Computed values

NbZnGa2 (P4/mmm) was studied in r2SCAN+rVV10, where its theoretical band gap equals 0.00 eV.
Within HSE06, tetragonal Ag$_4$TiS$_4$ (I$\bar{4}$2m) is found to have a theoretical band gap of 1.75 eV.
Within HSE06, LiZnSb (F-43m) is found to have a theoretical band gap of 1.41 eV.
monoclinic Zn$_{15}$SnSi$_{16}$As$_{16}$P$_{16}$ (C2) was studied in HSEsol, where its theoretical band gap equals 0.48 eV.
Within HSE06, alpha-tetraphosphorus pentasulfide is found to have a theoretical band gap of 3.18 eV.
cubic Gd$_3$SnN (Pm$\bar{3}$m) was studied in r2SCAN, where its theoretical band gap equals 0.00 eV.
cubic W$_7$Mo$_{24}$Zn (Fm$\bar{3}$m) was studied in r2SCAN, where its theoretical band gap equals 0.00 eV.
monoclinic HfMo$_2$O$_8$ (hafnium molybdate) (C2/m) was studied in optB86b-vdW, where its theoretical band gap equals 3.04 eV.
Within HSE06, orthorhombic BiSbSe$_3$ (Pnma) is found to have a theoretical band gap of 1.33 eV.
luzonite Cu$_3$AsS$_4$ was studied in HSE06, where its theoretical band gap equals 0.73 eV. Experimentally, it has a band gap of 1.2 eV.
Within HSE06, rhombohedral LuO$_2$H (R$\bar{3}$m) is found to have a theoretical band gap of 5.58 eV.
Within r2SCANh, Mg8Cd4Zn3BeS16 (I-4m2) is found to have a theoretical band gap of 3.63 eV.
CuBS2 (I-42d) was studied in DD-r2SCANH with spin-orbit coupling, where its theoretical band gap equals 2.81 eV. When it is measured, the band gap is 3.61 eV (powder, UV-Vis diffuse reflectance).
Within HSE06, Ca2ZnN2 (I4/mmm) is found to have a theoretical band gap of 1.62 eV. Experiment gives it a band gap of 1.6 eV (crystalline Ca2ZnN2, powder).
Within HSE06, triclinic MoSi$_{15}$(CN$_2$)$_8$N$_{16}$ (P1) is found to have a theoretical band gap of 2.81 eV.
trigonal BiCuTe$_2$ (P3m1) was studied in HSE06 with spin-orbit coupling, where its theoretical band gap equals 0.00 eV.